Computed values

formula & space group & system & experiment & method & remark & result \\
\hline
KO$_{3}$Br & #160 & -3% biaxial strain in the (0001) plane, other dimensions held & unstrained KO3Br (trigonal, R3m): refractive index 1.678 (at 589 nm, in the basal plane) & DFT (PBE) & - & softest optical mode frequency at q = 0 (negative if unstable) 81.12 cm^-1; mean electronic dielectric constant ε$_{∞}$ 2.869; static refractive index n(0) averaged over directions 1.694; n$_{e}$ − n$_{o}$ -0.137 \\
Eu$_{5}$CuSb$_{3}$ & #193 & - & - & PBE+U & - & ΔE$_{f}$ -0.9 eV per atom \\
Tl$_{6}$SiGeF$_{14}$ & #65 & +2.4% biaxial strain in the (100) plane, other dimensions held & - & DFT (PBEsol) & - & effective mass of electrons 0.49 mₑ \\
YSc$_{2}$Ga$_{2}$N$_{5}$ & #44 & +0.8% uniaxial strain along [001] & - & r²SCAN+D3(BJ) & - & V/N 11 Å^3/atom \\
CoAl & R-3m & - & - & DFT (PBE) & - & total magnetic moment per atom 0.3 μB per atom \\
Ru$_{3}$PtPdNi & #25 & +2% biaxial strain in the (001) plane & - & DFT (PBE) & - & distance from palladium to the furthest atom in its first coordination sphere 2.764 angstrom; (001) out-of-plane strain -1.697 % \\
CoPdCuIn & #216 & - & - & DFT (PBE) & - & calculated electronic band gap 0.0 eV \\
Zr$_{2}$Ir & #140 & +1% biaxial strain in the (001) plane, other dimensions held & - & DFT (r2SCAN) & - & electronic density of states near the Fermi level (within about 0.2 eV) 0.986 states/eV per atom; energy relative to the unstrained structure 4.451 meV atom⁻¹; mean biaxial stress (tension positive) 3.516 GPa \\
Al$_{6}$P$_{5}$As & #115 & at 3 GPa & - & PET-OMat-S (machine-learned potential) & - & V/N 21 Å^3/atom \\
GaB$_{3}$P$_{4}$ & #215 & - & - & SCAN & - & elastic modulus C$_{44}$ 141.0 GPa; VRH Poisson's ratio 0.140; Vickers hardness H$_{V}$ from an empirical formula 18.14 GPa; longitudinal wave speed c$_{L}$ in a polycrystal 9.110 km/s; polycrystalline transverse sound velocity 5.893 km/s; θ$_{D}$^el 807.2 K \\
Ba$_{6}$SnPbO$_{2}$ & #225 & - & - & DFT (PBE) & - & B$_{0}$ 36 GPa \\
orthorhombic silicon(IV) selenide & #72 & +1.5% biaxial strain in the (001) plane & - & r²SCAN+rVV10 & - & effective mass of electrons 0.71 mₑ \\
nickel digermanide & #164 & - & - & MACE-MPA-0 (machine-learned potential) & - & isotropic shear modulus μ (Hill approximation) 7.21 GPa; E$_{Hill}$ 21.02 GPa; elastic modulus C$_{11}$ 92.86 GPa; elastic modulus C$_{12}$ 78.13 GPa; elastic modulus C$_{13}$ 75.80 GPa; elastic modulus C$_{33}$ 129.7 GPa \\
TaNbCN & #187 & +1% biaxial strain in the (0001) plane & - & DFT (PBE) & - & calculated electronic band gap 0.0 eV \\
GaAlBi$_{2}$ & #115 & +2% uniaxial strain along [001] & - & DFT (LDA) & - & V/N 31 Å^3/atom \\
LaSnAlTiO$_{6}$ & #216 & - & - & AM05 & doubtful: it includes the strain energy of another functional's geometry & ΔE$_{f}$ -2.9 eV per atom \\
Si$_{2}$GeO$_{6}$ & #21 & - & - & PW91 & doubtful & directionally averaged hole effective mass (harmonic mean) 3.038 mₑ \\
Zr$_{2}$AsN$_{2}$ & #139 & at 2 GPa & - & DFT (LDA) & without LO-TO splitting & highest optical phonon frequency at Γ 741 cm^-1 \\
MgZnSn$_{2}$O$_{6}$ & #6 & +1.5% uniaxial strain along [010] & - & DFT (PBEsol) & doubtful & directionally averaged hole effective mass (harmonic mean) 0.823 mₑ \\
WCr2B3 & Amm2 & - & - & DFT (PBEsol) & - & V/N 9 Å^3/atom \\
hexagonal cadmium(II) selenide & - & +3% uniaxial strain along [0001], other dimensions held & - & DFT (PBEsol) & without LO-TO splitting & highest optical phonon frequency at Γ 173 cm^-1 \\
CdCu$_{3}$S$_{4}$ & #38 & - & - & DFT (PBEsol) & - & ΔE$_{f}$ -0.2 eV per atom \\
WMoS$_{3}$Se & #156 & -1.5% biaxial strain in the (0001) plane & - & GW (G0W0@PBEsol) & - & calculated electronic band gap 1.2 eV \\
hcp copper & #194 & -1.2% biaxial strain in the (11-20) plane & - & GFN1-xTB (tight binding) & without LO-TO splitting & highest optical phonon frequency at Γ 159 cm^-1 \\
TaNbO$_{5}$ & #31 & +1.5% uniaxial strain along [001] & - & PET-MAD-S 1.6 (machine-learned potential) & - & energy relative to the unstrained structure 2.058 meV atom⁻¹; stress along the uniaxial loading direction (positive for tension) 3.118 GPa \\
ZnSnAsSb & R3m & -2% uniaxial strain along [1-100] & - & PET-OMAD-S (machine-learned potential) & - & V/N 27 Å^3/atom \\
HfScB2 & Pmc21 & - & - & PET-MAD-S 1.6 (machine-learned potential) & - & B$_{0}$ 109 GPa \\
ditantalum pentoxide & #59 & +3% uniaxial strain along [001], other dimensions held & - & PET-OMAD-S (machine-learned potential) & doubtful & energy relative to the unstrained structure 12.97 meV atom⁻¹; stress along the uniaxial loading direction (positive for tension) 8.553 GPa \\
Sn$_{2}$GeSi & #8 & - & - & DFT (PBEsol) & - & V/N 22 Å^3/atom \\
ZrSiS$_{4}$ & #65 & - & - & DFT (PBE) & - & ΔE$_{f}$ -0.9 eV per atom \\
Ti$_{8}$Si$_{5}$Ge$_{3}$ & #12 & -3% biaxial strain in the (100) plane & - & DFT (PBE) & - & energy relative to the unstrained structure 18.40 meV atom⁻¹; mean biaxial stress (tension positive) -6.876 GPa \\
alpha-HgI2 & P42/nmc & -2.4% biaxial strain in the (001) plane & unstrained HgI2 (P42/nmc): volume 39.46 Å³/atom (diffraction) & PET-OMAD-S+D3(BJ) (machine-learned potential) & - & V/N 36 Å^3/atom \\